Simulation summary

güggenite (Cu$_{2}$MgO$_{3}$), biaxial ε$_{∥}$ = -1.5%, (001) plane by PBE -> calculated band gap 0.0 eV [experiment: unstrained Cu2MgO3 (Pmmn): band gap 1.0 eV]
monoclinic InScN$_{2}$ (No. 12) by r2SCAN -> enthalpy of formation -1.0 eV atom⁻¹
rhombohedral Rb$_{2}$ClI (No. 166) by PBEsol -> enthalpy of formation -1.8 eV atom⁻¹
ThCr2Si2-type Pd$_{2}$BaAs$_{2}$, with the lattice vectors of BaNi$_{2}$As$_{2}$ by PBE -> average nearest-neighbor distance ⟨d$_{NN}$⟩ 2.670 Å, average Pd-site bond length (4 nearest neighbors) 2.506 Å
TaRuNiAl (P4mm) by PET-OMat-S (machine-learned potential) (remark: without LO-TO splitting) -> maximum zone-center phonon frequency (no LO-TO splitting) 325 1/cm
monoclinic VInCd$_{2}$O$_{6}$ (No. 12), uniaxial [001] strain of +1% by PBEsol -> cell volume per atom 12 Å^3/atom
orthorhombic AgLi$_{2}$Sb (No. 63), (001) biaxial strain, ε$_{∥}$ = +2.4%, ε$_{⊥}$ = 0 by PET-MAD-S 1.6 (machine-learned potential) -> elastic strain energy 4.373 meV atom⁻¹, half-trace of the in-plane stress tensor (compression negative) 1.331 GPa
tetragonal In$_{2}$Ba$_{3}$O$_{5}$F$_{2}$ (No. 139) by HSE06+D3(BJ)-ATM -> calculated band gap 3.3 eV
MnS (P63/mmc), -1.6% uniaxial strain along [11-20] by PET-OMat-S (machine-learned potential) -> cell volume per atom 15 Å^3/atom [experiment: unstrained MnS (F-43m): volume 21.95 Å³/atom (diffraction)]
monoclinic SnRu$_{2}$SeS$_{2}$ (No. 7), uniaxial [010] strain of +1% by PBEsol -> cell volume per atom 17 Å^3/atom
h-MgO (P63/mmc), started as wurtzite by LDA -> enthalpy of formation -3.1 eV atom⁻¹ [experiment: MgO (rock salt, Fm-3m): formation enthalpy -143.9 kcal/mol, or -3.12 eV/atom]
Ba2HfTaO6 (P4/mmm), -2.4% uniaxial strain along [001] by PBE -> cell volume per atom 14 Å^3/atom
Mn6Ni2CN (P4/mmm) by revPBE (remark: doubtful: it includes the strain energy of another functional's geometry) -> enthalpy of formation -0.1 eV atom⁻¹
monoclinic Ga$_{5}$In$_{3}$Sb$_{8}$ (No. 6), uniaxial [001] strain of -0.5% by PBE -> maximum first-shell Ga–neighbour separation r$_{max}$ 2.760 Å, average transverse strain 0.115 %
tetragonal SnCsI$_{2}$Br (No. 123), biaxial ε$_{∥}$ = +2.4%, (001) plane by r2SCAN -> calculated smallest direct gap 0.609 eV [experiment: SnCsI2Br (alloy, Pm-3m): band gap 1.37 eV (film, optical absorption onset)]
InVO3 (R3c) by WC -> density of states within about 0.2 eV of the Fermi energy 0.604 states/eV per atom, DOS spin polarization near E$_{F}$ 96.51 %, maximum local spin moment 1.606 μB
trigonal Ta$_{2}$Zn$_{2}$Mn$_{2}$O$_{9}$ (No. 165) by PBE+U -> maximum local spin moment 4.600 μB
Zr10Al3Sb3 (P-62m) by PBE -> cell volume per atom 22 Å^3/atom
tetragonal tantalum dioxyfluoride (No. 131), at 1.5 gigapascals by HSE06@PBE -> calculated band gap 3.9 eV [experiment: TaO2F (Pm-3m) at ambient pressure: optical gap 4.1 eV (powder, diffuse reflectance)]
AsSbSTe$_{2}$, isolated sheet, +1% in-plane biaxial strain by PBE0@PBE -> E$_{vac}$ − E$_{VBM}$ 5.6 eV
tetragonal Zn$_{2}$SeTe (No. 115) by PET-OMat-S (machine-learned potential) -> bulk modulus B$_{0}$ 48 GPa
triclinic Zr$_{3}$HfS$_{8}$ (No. 1) by PBE -> hole effective mass m$_{h}$* harmonically averaged over directions 0.483 m₀
HgBe3S3Se (P3m1) by HSE06 -> calculated smallest direct gap 2.179 eV
hexagonal Pt$_{5}$La (No. 191), [1-100]–[11-20] shear strain: +5.4% by PBE (remark: doubtful) -> density of states within about 0.2 eV of the Fermi energy 0.743 states/eV per atom